DFT results

In experiments on unstrained FePt (P4/mmm), the volume is 13.80 Å³/atom (diffraction). When fct FePt (+2% uniaxial strain along [100]) is calculated with PET-OMat-S (machine-learned potential), the atomic volume is 14.1 Å³/atom.
We ran r2SCAN on lutetium bismuth vanadium oxide (LuBiV2O8) (space group I-4m2) and found that its atomic volume is 13.6 Å³/atom.
We ran PET-MAD-S 1.6 (machine-learned potential) on molybdenum nitride (Mo6N) (space group P-31m) and found that its atomic volume is 14.5 Å³/atom.
When rubidium magnesium iodide (Rb2MgI4) (space group I4/mmm) is calculated with r2SCAN, the atomic volume is 44.1 Å³/atom.
We ran vdW-DF2 on ordered In0.25Ga0.75P0.5As0.5 (space group P3m1) (at 2 GPa) and found that its atomic volume is 24.8 Å³/atom.
We ran HSE06 on intermetallic Rh2CdAu3Zn6 (space group I4mm) and found that its atomic volume is 15.4 Å³/atom.
We ran HSE06 on titanium gallium boride (Ti3GaB) (space group Cmcm) and found that its atomic volume is 14.7 Å³/atom.
We ran PBEsol on barium tungsten sulfide (BaW2S6) (space group C2/m) and found that its atomic volume is 24.3 Å³/atom.